PrCr2Al20 (Fd-3m): calculated and measured properties

Volume. Measurements give 16.61 Å³/atom (298 K, diffraction). Calculations give 16.29 Å³/atom with r2SCAN.